[HSE] rhombohedral Al5As2Bi3 (No. 160), on the lattice of Al5As2Sb3: theoretical smallest direct gap = 0.566 eV
[LDA] TiWCAs (P63mc): theoretical band gap = 0.00 eV
[SevenNet-l3i5 (machine-learned potential)] cubic barium titanium oxide: volume = 13.1 Å³ per atom; vs observed: volume 12.89 Å³/atom (diffraction)
[HSE] tetragonal NaBVO4 (No. 82): formation energy = -2.43 eV per atom
[r2SCAN+rVV10] rhombohedral Sn3S5Se (No. 146): formation energy = -0.57 eV per atom
[GGA-PBEsol] rhombohedral HfBaTe3 (No. 167): formation energy = -1.11 eV per atom
[GGA-PBEsol] Ba2Pb3SnS6 (C2) (remark: doubtful: the cell and its end members may not have kept one structure): energy of mixing from Ba5SnS6 and Pb5SnS6 in the C2/m structure = 0.129 meV/atom
[GGA-PBEsol] rhombohedral RhAgNa2Cl6 (No. 146): bulk modulus = 17 GPa
[HSE] monoclinic Ga2B2N3As (No. 8): formation energy = -0.23 eV per atom
[GGA-PBEsol] orthorhombic KNbO3 (potassium metaniobate) (No. 38), +2.25% shear strain between [001] and [100]: static dielectric constant = 61.3; vs observed: unstrained KNbO3 (perovskite, Amm2): static permittivity 700 (298 K)
[MACE-MPA-0+D3(BJ) (machine-learned potential)] trigonal Sn2TiS5Se (No. 156): shear modulus (Hill average) = 22.79 GPa, Young's modulus (Hill average) = 56.74 GPa, elastic constant C11 = 128.8 GPa, elastic constant C12 = 40.99 GPa, elastic constant C13 = 10.42 GPa, elastic constant C33 = 33.61 GPa
[revPBE0] cubic ordered Mg0.25Hg0.75Te (No. 215): theoretical band gap = 1.40 eV
[r²SCAN] triclinic ordered ZnSi0.75Ge0.25N2 (No. 1), at 1.5 GPa: volume = 10.5 Å³ per atom
[rVV10+SOC] Sn3PbTe4 (Pm-3m): theoretical band gap = 0.00 eV
[r²SCAN] rhombohedral Ag2LaLi (No. 166) (remark: without LO-TO splitting): highest zone-center phonon = 350 cm⁻¹
[GGA-PBEsol] cubic AgPtMg2 (No. 225): volume = 16.4 Å³ per atom
[rVV10] hexagonal ZnPbSSe (No. 186), at 2 GPa (remark: without LO-TO splitting): highest zone-center phonon = 247 cm⁻¹
[vdW-DF2] tetragonal LiPd3Pt2 (No. 123): volume = 16.3 Å³ per atom
[HSEsol] tetragonal Mo4Ta (No. 87), +3.6% biaxial strain in the (001) plane (remark: without LO-TO splitting): highest zone-center phonon = 246 cm⁻¹
[r²SCAN] monoclinic Pb2Y (No. 11): lattice constant a = 4.501 Å, lattice constant b = 4.491 Å, lattice constant c = 8.769 Å, density = 9.758 g/cm³, mean distance to the nearest neighbour = 3.186 Å, mean distance from Pb to its 2 nearest neighbours = 3.167 Å
[r²SCAN] rhombohedral In3ScO6 (No. 146) (remark: without LO-TO splitting): highest zone-center phonon = 622 cm⁻¹
[LDA] orthorhombic ordered Ba0.5Sr0.5SbO2Cl (No. 38): formation energy = -2.44 eV per atom
[r²SCAN] tetragonal Sn4NiPd (No. 123), at 2 GPa: change in volume = -2.102 %
[optB88-vdW] rhombohedral ZnCuPdLa (No. 160), -2.4% biaxial strain in the (11-20) plane: density of states within about 0.2 eV of the Fermi level = 0.552 states/eV per atom, mean Fermi velocity = 5.212 10⁵ m/s, mean in-plane stress, positive in tension = -3.053 GPa
[HSE] cubic ZnLi7 (No. 225): density of states within about 0.2 eV of the Fermi level = 0.430 states/eV per atom
[GGA-PBEsol] monoclinic Na2KPOS3 (No. 8), +1.5% biaxial strain in the (001) plane: energy relative to the unstrained cell = 1.007 meV/atom, mean in-plane stress, positive in tension = 0.477 GPa
[HSE] cubic Sc4PSe3 (No. 221), +2% biaxial strain in the (111) plane, other dimensions held: lowest optical phonon at the zone centre (negative if imaginary) = 78.28 cm⁻¹
[DD-r2SCANH] cubic GaLiCs2F6 (No. 225): theoretical band gap = 11.62 eV
[PET-OMAD-S (machine-learned potential)] tetragonal GaAlBaTe4 (No. 111): shear modulus (Hill average) = 13.89 GPa, Young's modulus (Hill average) = 34.90 GPa, highest zone-centre vibration of the computed cell = 317.7 cm⁻¹, energy of mixing from BaAl2Te4 and BaGa2Te4 in the P4/nbm structure = 0.470 meV/atom, Poisson's ratio (Hill average) = 0.257, longitudinal speed of sound in a polycrystal = 2.847 km/s
[GGA-PBEsol] Al4BNAs4 (R3m): volume = 18.2 Å³ per atom
[GGA-PBEsol] Ir4Bi4SeS3 (R3): volume = 19.6 Å³ per atom
[HSE] monoclinic TaLaCa2O6 (No. 12): mean distance from the Ca site to its 5 nearest neighbours = 2.387 Å